Computed values

CsCl-type RuSi, -2.4% uniaxial strain along [111] by HSE06 → calculated energy gap 0.00 eV; vs experiment: unstrained RuSi (P213): band gap = 0.26 eV (electrical transport)
MgPRb [P4/nmm] by M05 → calculated energy gap 3.19 eV
W2NiAl3 [R-3m], -4.5% uniaxial strain along [0001] by LAK → calculated energy gap 0.00 eV
AuIn$_{3}$Pd$_{2}$ [P4/mmm] by HSE06 → calculated energy gap 0.00 eV
AlInSeTe$_{3}$Zn [P1] by HSE12 → calculated energy gap 2.40 eV
CaO$_{8}$Zn$_{7}$ [P3m1], +2.25% biaxial strain in the (10-10) plane, other dimensions held by HSE06 → calculated energy gap 2.67 eV
MgSe [P4$_{2}$/mnm] by LDA → calculated energy gap 2.51 eV; vs experiment: MgSe (zinc blende, F-43m): band gap = 4.05 eV (300 K)
wurtzite ZnS [P63mc], +0.75% uniaxial strain along [1-100] by SCAN0 → calculated energy gap 4.41 eV; vs experiment: unstrained ZnS (2H, P63mc): band gap = 3.91 eV (2 K, gap at Gamma)
Ag$_{4}$ScY [C2/m], +1.5% biaxial strain in the (010) plane, other dimensions held by HSE06 → calculated energy gap 0.00 eV
AlCu$_{2}$Ni [Pmm2], on the lattice of IrNiCu2 by HSE06 → calculated energy gap 0.00 eV
Ga$_{5}$P$_{3}$Sb$_{2}$ [R3m] by HSE06 → calculated energy gap 0.27 eV
SnZnSe2 [R3m] by EV93 → calculated energy gap 0.86 eV
Ca3PbSe4 [Pmmm] by r2SCAN+SOC → calculated energy gap 1.66 eV
La$_{4}$O$_{4}$Se$_{3}$ [Amm2] by PBEsol0 → calculated energy gap 3.02 eV; vs experiment: optical gap = 1.9 eV (roughly, at an unstated temperature, by diffuse reflectance)
CsCl-type BaTe, -1.5% biaxial strain in the (001) plane by DD-RSH-CAM → calculated energy gap 1.42 eV
CoNi$_{3}$ [C2/m] by r2SCAN → calculated energy gap 0.00 eV